DFT results

When GaSbSe (space group #6) is calculated with r²SCAN+D3(BJ), the unit-cell edge length a is 6.314 Å, the unit-cell parameter b is 3.909 Å, the cell parameter along the c axis is 7.375 Å, the ρ is 5.117 g cm⁻³, the average distance from each atom to its closest neighbor is 2.510 Å and the average bond length from Ga to its 4 closest atoms is 2.511 Å. We ran DFT (r2SCAN) on ZrV2 (space group #139) and found that its unit-cell edge length a is 3.175 Å, its cell parameter along the c axis is 9.865 Å, its ρ is 6.447 g cm⁻³ and its average distance from each atom to its closest neighbor is 2.656 Å. As measured, ZrV2 (Fd-3m) has a density of 6.4 g/cm³. We ran hybrid DFT (HSE06) on Al2GeS (space group #122) (biaxially strained by -1.5% in the (110) plane) and found that its unit-cell edge length a is 5.555 Å, its cell parameter along the c axis is 11.16 Å, its ρ is 3.061 g cm⁻³, its average distance from each atom to its closest neighbor is 2.399 Å, its shortest Ge–X distance (X in the first shell) is 2.405 Å and its longest Ge bond length in the first coordination shell is 2.417 Å. We ran DFT (r2SCAN) on orthorhombic platinum silicide and found that its unit-cell edge length a is 5.618 Å, its unit-cell parameter b is 3.612 Å, its cell parameter along the c axis is 5.943 Å, its ρ is 12.29 g cm⁻³ and its average distance from each atom to its closest neighbor is 2.416 Å. In experiments on it, a = 5.577, b = 3.587, c = 5.916 Å (diffraction, on the paper's own axes) and the density is 12.4 g/cm³ (orthorhombic, 298 K). We ran DFT (r2SCAN) on Cu2InGaSe4 (space group #82) and found that its unit-cell edge length a is 5.702 Å, its cell parameter along the c axis is 11.40 Å, its ρ is 5.622 g cm⁻³ and its average distance from each atom to its closest neighbor is 2.441 Å. When AuBiO2 (space group C2/m) is calculated with DFT (r2SCAN), the unit-cell edge length a is 12.12 Å, the unit-cell parameter b is 3.595 Å, the cell parameter along the c axis is 6.749 Å, the ρ is 10.02 g cm⁻³, the average distance from each atom to its closest neighbor is 2.051 Å and the β angle of the conventional unit cell is 99.32 deg. We ran DFT (r2SCAN) on ScAgTe2 (space group #164) and found that its unit-cell edge length a is 4.214 Å, its cell parameter along the c axis is 6.900 Å, its ρ is 6.387 g cm⁻³ and its average distance from each atom to its closest neighbor is 2.968 Å. When BaSrIn (space group F-43m) is calculated with DFT (r2SCAN), the unit-cell edge length a is 8.286 Å, the ρ is 3.967 g cm⁻³ and the average distance from each atom to its closest neighbor is 3.588 Å. When zinc metagermanate ilmenite (biaxially strained by +2.4% in the (0001) plane) is calculated with DFT (r2SCAN), the unit-cell edge length a is 5.085 Å, the cell parameter along the c axis is 13.62 Å, the ρ is 6.076 g cm⁻³, the average distance from each atom to its closest neighbor is 1.920 Å, the shortest Zn–X distance (X in the first shell) is 2.013 Å and the longest Zn bond length in the first coordination shell is 2.013 Å. As measured, ZnGeO3 (ilmenite type, high-pressure phase, R-3) has a = 4.957, c = 13.86 Å. When Ca3GeO (space group #74) (biaxially strained by +1.5% in the (001) plane) is calculated with hybrid DFT (HSE06), the unit-cell edge length a is 6.766 Å, the unit-cell parameter b is 9.571 Å, the cell parameter along the c axis is 6.645 Å, the ρ is 3.224 g cm⁻³, the average distance from each atom to its closest neighbor is 2.530 Å and the shortest O–X distance (X in the first shell) is 2.377 Å. Experiment gives Ca3GeO (Imma) a = 6.676, b = 9.441, c = 6.676 Å (single crystal, 100 K, single-crystal XRD, on the paper's own axes). When Ta3Sn (space group #123) is calculated with DFT-PBEsol, the unit-cell edge length a is 4.429 Å, the cell parameter along the c axis is 3.705 Å, the ρ is 15.11 g cm⁻³ and the average distance from each atom to its closest neighbor is 2.887 Å. We ran DFT (r2SCAN) on Ti2NbIn (space group #65) and found that its unit-cell edge length a is 4.751 Å, its unit-cell parameter b is 4.761 Å, its cell parameter along the c axis is 6.474 Å, its ρ is 6.881 g cm⁻³, its average distance from each atom to its closest neighbor is 2.835 Å and its average bond length from Nb to its 8 closest atoms is 2.795 Å. We ran DFT (r2SCAN) on Ba4PoTe3 (space group #221) and found that its unit-cell edge length a is 7.098 Å, its ρ is 5.298 g cm⁻³, its average distance from each atom to its closest neighbor is 3.549 Å, its shortest Ba–X distance (X in the first shell) is 3.549 Å and its longest Ba bond length in the first coordination shell is 3.549 Å. When Ca6SnPbNF (space group #216) is calculated with DFT (r2SCAN), the unit-cell edge length a is 9.803 Å, the ρ is 4.226 g cm⁻³ and the average distance from each atom to its closest neighbor is 2.600 Å. We ran DFT (r2SCAN) on Hg3ZnSe4 (space group I-42m) and found that its unit-cell edge length a is 6.051 Å, its cell parameter along the c axis is 12.08 Å, its ρ is 7.382 g cm⁻³, its average distance from each atom to its closest neighbor is 2.542 Å and its average bond length from Hg to its 4 closest atoms is 2.675 Å. When tantalum metal (space group #229) (biaxially strained by -1% in the (111) plane) is calculated with DFT (r2SCAN), the unit-cell edge length a is 3.297 Å, the ρ is 16.77 g cm⁻³, the average distance from each atom to its closest neighbor is 2.842 Å, the shortest Ta–X distance (X in the first shell) is 2.842 Å, the longest Ta bond length in the first coordination shell is 2.894 Å and the strain along the (111) plane normal is 1.060 %. In experiments on unstrained Ta (Im-3m), the density is 16.65 g/cm³ (initial density of shock-compression samples). In experiments on unstrained Ta (bcc, Im-3m), a = 3.296 Å. We ran r²SCAN+rVV10 on Mo3WSSe7 (space group #6) and found that its unit-cell edge length a is 5.693 Å, its unit-cell parameter b is 3.288 Å, its cell parameter along the c axis is 13.04 Å, its ρ is 7.186 g cm⁻³, its average distance from each atom to its closest neighbor is 2.496 Å and its β angle of the conventional unit cell is 90.03 deg. When Mg3ZnO4 (space group #187) (uniaxial strain ε = +2% along [11-20]) is calculated with DFT (r2SCAN), the unit-cell edge length a is 3.460 Å, the cell parameter along the c axis is 8.417 Å, the ρ is 3.787 g cm⁻³, the average distance from each atom to its closest neighbor is 2.013 Å, the shortest O–X distance (X in the first shell) is 2.012 Å and the longest O bond length in the first coordination shell is 2.134 Å. We ran DFT-PBEsol on LaAuZn2Ga (space group #22) (remark: doubtful: the k-mesh, or the interpolation on it, may be too coarse) and found that its unit-cell edge length a is 6.125 Å and its unit-cell parameter b is 6.132 Å. When Pd2Au7 (space group P-31m) is calculated with DFT (r2SCAN), the unit-cell edge length a is 5.006 Å, the cell parameter along the c axis is 7.010 Å, the ρ is 17.37 g cm⁻³, the average distance from each atom to its closest neighbor is 2.845 Å and the average bond length from Pd to its 12 closest atoms is 2.867 Å. When strontium aluminate (space group #5) (biaxially strained by -1.5% in the (010) plane) is calculated with DFT (r2SCAN), the unit-cell edge length a is 8.840 Å, the unit-cell parameter b is 5.133 Å, the cell parameter along the c axis is 8.374 Å, the ρ is 3.601 g cm⁻³, the average distance from each atom to its closest neighbor is 1.854 Å and the shortest Sr–X distance (X in the first shell) is 2.496 Å. When MoSi (space group #221) is calculated with DFT (r2SCAN), the unit-cell edge length a is 3.030 Å, the ρ is 7.406 g cm⁻³ and the average distance from each atom to its closest neighbor is 2.624 Å. When CoIr3Sb4Te4 (space group R3) (+2.4% biaxial strain in the (0001) plane) is calculated with hybrid DFT (HSE06), the unit-cell edge length a is 9.213 Å, the cell parameter along the c axis is 10.88 Å, the ρ is 10.17 g cm⁻³, the average distance from each atom to its closest neighbor is 2.649 Å, the shortest Te–X distance (X in the first shell) is 2.639 Å and the longest Te bond length in the first coordination shell is 2.830 Å. We ran r²SCAN+D3(BJ) on palladium dioxide (space group #186) (biaxially strained by +1% in the (0001) plane) and found that its unit-cell edge length a is 3.087 Å, its cell parameter along the c axis is 8.300 Å, its ρ is 6.712 g cm⁻³, its average distance from each atom to its closest neighbor is 2.019 Å, its shortest Pd–X distance (X in the first shell) is 2.019 Å and its longest Pd bond length in the first coordination shell is 2.019 Å. Experiment gives unstrained PdO2 (rutile, P42/mnm) a density of 7.44 g/cm³ (powder, pycnometric). When K2CoF2Br2 (space group #12) (biaxially strained by -1% in the (001) plane) is calculated with hybrid DFT (HSE06), the unit-cell edge length a is 12.63 Å, the unit-cell parameter b is 3.986 Å, the cell parameter along the c axis is 7.476 Å, the ρ is 3.442 g cm⁻³, the average distance from each atom to its closest neighbor is 2.339 Å and the shortest F–X distance (X in the first shell) is 1.920 Å. When GaAlAsSb (space group #26) is calculated with DFT (r2SCAN), the unit-cell edge length a is 4.176 Å, the unit-cell parameter b is 7.215 Å, the cell parameter along the c axis is 6.873 Å, the ρ is 4.705 g cm⁻³ and the average distance from each atom to its closest neighbor is 2.516 Å. We ran r²SCAN+rVV10 on Cu2CrS4 (space group #121) (at a pressure of 2 GPa) and found that its unit-cell edge length a is 5.175 Å, its cell parameter along the c axis is 9.560 Å, its ρ is 3.986 g cm⁻³, its average distance from each atom to its closest neighbor is 2.154 Å, its shortest S–X distance (X in the first shell) is 2.121 Å and its longest S bond length in the first coordination shell is 2.237 Å. When SnBrI3 (space group #4) (at a pressure of 4 GPa) is calculated with rVV10, the unit-cell edge length a is 6.665 Å, the unit-cell parameter b is 6.554 Å, the cell parameter along the c axis is 7.952 Å, the ρ is 5.540 g cm⁻³, the average distance from each atom to its closest neighbor is 2.629 Å and the shortest Br–X distance (X in the first shell) is 2.506 Å. We ran DFT (r2SCAN) on Ba2RhPd (space group #160) and found that its unit-cell edge length a is 4.493 Å, its cell parameter along the c axis is 26.10 Å, its ρ is 5.283 g cm⁻³, its average distance from each atom to its closest neighbor is 2.941 Å, its shortest Ba–X distance (X in the first shell) is 3.288 Å and its longest Ba bond length in the first coordination shell is 3.290 Å. When InGaAl3As5 (space group #44) is calculated with DFT (r2SCAN), the unit-cell edge length a is 4.072 Å, the unit-cell parameter b is 4.072 Å, the cell parameter along the c axis is 28.81 Å, the ρ is 4.450 g cm⁻³ and the average distance from each atom to its closest neighbor is 2.478 Å. We ran DFT (r2SCAN) on chalcopyrite ZnSnP2 (space group I-42d) (-3% uniaxial strain along [110]) and found that its unit-cell edge length a is 5.567 Å, its cell parameter along the c axis is 11.48 Å, its ρ is 4.594 g cm⁻³, its average distance from each atom to its closest neighbor is 2.393 Å, its shortest Zn–X distance (X in the first shell) is 2.356 Å and its longest Zn bond length in the first coordination shell is 2.374 Å. When unstrained ZnSnP2 (I-42d) is measured, a = 5.65, c = 11.3 Å. When unstrained ZnSnP2 (chalcopyrite, I-42d) is measured, the density is 4.52 g/cm³ (298 K, X-ray). We ran DFT (r2SCAN) on rhodium aluminide (space group #166) and found that its unit-cell edge length a is 4.209 Å, its cell parameter along the c axis is 5.160 Å, its ρ is 8.172 g cm⁻³, its average distance from each atom to its closest neighbor is 2.578 Å and its average bond length from Rh to its 8 closest atoms is 2.578 Å. Experimentally, RhAl (Pm-3m) has a density of 8.1 g/cm³ (X-ray).